According to DFT (r2SCAN), ZrV$_{2}$N$_{3}$ (I4/mmm) has a V/N of 10.0 Å3/atom. According to DFT-PBEsol, vanadium(III) nitride (P6$_{3}$mc) has a V/N of 10.4 Å3/atom. In experiments on VN (Fm-3m), the volume is 8.82 Å³/atom (293 K, diffraction).